HSE06+D3 run on Be2TeSe (space group R3m) finished: V/N = 18.8 Å³/atom
DFT-r2SCAN run on Zr4N5 (space group #79) finished: net magnetization = 0.00 μB per atom
DFT-r2SCAN run on Mo2Pd (space group I4/mmm), no spin finished: formation enthalpy = 0.13 eV per atom
DFT-r2SCAN run on Cd3(BO3)2 (space group #167), (0001) face finished: surface energy = 0.48 J/m^2
r2SCAN, against HSE06's band edges run on CuZn2AlS4 (space group Pc), Sb on S's site finished: donor transition level below the conduction band minimum = 2.59 eV, antimony acceptor binding energy relative to the top of the valence band = 1.55 eV, deepest defect level measured from the nearest band edge = 1.55 eV
DFT-HSE06 run on Sr5Nb2O10 (space group #7) finished: theoretical band gap E_g = 4.13 eV
r2SCAN+U run on Cs16Li16Co7O29(BO3) (space group #1) finished: V/N = 16.6 Å³/atom
RPBE run on La2NiCu2 (space group #63), (010) face finished: E_ad of N using RPBE = -0.84 eV
DFT-r2SCAN run on Ag3Zn8AuSc4O16 (space group #164) finished: volumetric mass density = 6.00 g/cc, decomposition energy ΔE_d (compound minus competing phases) = 1 meV/atom, atomization energy per atom = 4.73 eV per atom
DFT-r2SCAN run on Pt4AgAu (space group P3m1), (0001) surface finished: surface energy = 1.07 J/m^2
an estimate of Ce³⁺'s light (r2SCAN+U ΔSCF and a learned potential's force constants, scaled to measurement) run on LiBaMgGaSiN4 (space group #82) finished: est. Ce(III) 5d-to-4f transition energy in emission = 1.68 eV
DFT-r2SCAN run on YZn3 (space group #62) finished: formation enthalpy = -0.41 eV per atom [expt.: formation enthalpy -158.2 kJ/mol (powder, 298 K, zinc vapour pressure by dew point)]